compound, symmetry, theory, mean atomic volume [Å³ per atom], expt.
hexagonal LaZnSi, #187, HSEsol, 22.1, -
InGeTe, R-3m, DFT (LDA), 30.0, -
cubic barium metaplumbate, -, SCAN, 16.0, BaPbO3 (C2/m): volume 15.47 Å³/atom (diffraction)
orthorhombic LaYIn2O6, #31, DFT-PBEsol, 13.4, -